Simulation summary

monoclinic YInAl2N4 in No. 8 was studied in PET-OMat-S (machine-learned potential), where its lowest optical phonon frequency at Γ (imaginary shown as negative) equals -187.1 cm-1.
Within MACE-MPA-0 (machine-learned potential), rhombohedral ordered CdIn1.5Ga0.5O4 in No. 166 is found to have a lowest optical phonon frequency at Γ (imaginary shown as negative) of 82.59 cm-1.
Within GGA-PBEsol, hexagonal LuCo3B2 in No. 191 is found to have a lowest optical phonon frequency at Γ (imaginary shown as negative) of 136.0 cm-1.
tetragonal CuAgCl2 in No. 115 was studied in PBE+D4, where its lowest optical phonon frequency at Γ (imaginary shown as negative) equals -83.08 cm-1.
Within PET-OMAD-S (machine-learned potential), ZnAl7 in P4/mmm is found to have a lowest optical phonon frequency at Γ (imaginary shown as negative) of 112.8 cm-1.
tetragonal germanium oxide in No. 141 was studied in GGA-PBEsol, where its lowest optical phonon frequency at Γ (imaginary shown as negative) equals 191.4 cm-1 and its direction-averaged optical dielectric constant equals 4.037. Experiment gives GeO2 (P42/mnm) an electronic permittivity of 4.1 (in the basal plane).
Within MACE-MPA-0 (machine-learned potential), orthorhombic W4CoAl7 in No. 44 is found to have a lowest optical phonon frequency at Γ (imaginary shown as negative) of 44.76 cm-1.
Within SevenNet-0 (machine-learned potential), CdZnSnO4 in Pmma is found to have a lowest optical phonon frequency at Γ (imaginary shown as negative) of 43.77 cm-1.